[HSE03] c-Si: calculated electronic band gap = 0.99 eV; vs measured: band gap 1.12 eV (diamond cubic, 300 K, absorptance spectroscopy with Tauc analysis)
[HSE06@PBE] Rh2O3(II)-type Al2O3: calculated electronic band gap = 7.43 eV; vs measured: Al2O3 (phase not stated): band gap 9.0 eV (approximate)
[PBE+D3(BJ)] Sn3SSe5 [Cm, monoclinic], freestanding sheet, 4-layer stack: calculated electronic band gap = 0.64 eV; vs measured: bulk Sn3SSe5 (alloy, P-3m1): optical gap 1.41 eV (300 K, piezoreflectance)
[r2SCAN] BaPbSO6 [F-43m], (110) surface, 5.9 Å film: calculated electronic band gap = 0.00 eV
[HSE06@PBE] Al3GaAs4(010) [Cm, monoclinic], thickness t = 4.0 Å: calculated electronic band gap = 2.69 eV; vs measured: bulk Ga0.25Al0.75As (alloy, F-43m): band gap 2.0 eV (300 K, indirect, Schottky barrier photoresponse)
[PBE] cubic TiBaO3: calculated electronic band gap = 1.70 eV; vs measured: band gap 3.41 eV (thermal gap from high-temperature equilibrium conductivity (above 600 C), conductivity minimum vs PO2)
[vdW-DF-C09] MoZrTe8 [P422, tetragonal]: calculated electronic band gap = 0.00 eV
[r2SCAN] PtTiSi(010) [Pnma, orthorhombic], thickness t = 5.7 Å: calculated electronic band gap = 0.00 eV
[HSE06@PBE] GeSi3 [P3m1, trigonal]: calculated electronic band gap = 0.93 eV
[LDA] NiCoZrSi2(100) [I-4m2, tetragonal], thickness t = 7.4 Å: calculated electronic band gap = 0.00 eV
[HSE06] chalcopyrite GaCuSe2(110), thickness t = 6.0 Å: calculated electronic band gap = 1.64 eV; vs measured: bulk GaCuSe2 (chalcopyrite, I-42d): band gap 1.67 eV
[PBEsol] B6P5N [P31m, trigonal]: calculated electronic band gap = 0.79 eV
[PBE0@PBE] GeSiO4 [P21]: calculated electronic band gap = 6.50 eV
[PBE] NiCo2SiGe [P-6m2]: calculated electronic band gap = 0.00 eV
[LDA] Si2N2O, (110) film, about 14 Å thick, with Sb for the outermost N: calculated electronic band gap = 0.65 eV
[HSE06@PBE] Al2YLaO6 [R32, rhombohedral]: calculated electronic band gap = 6.68 eV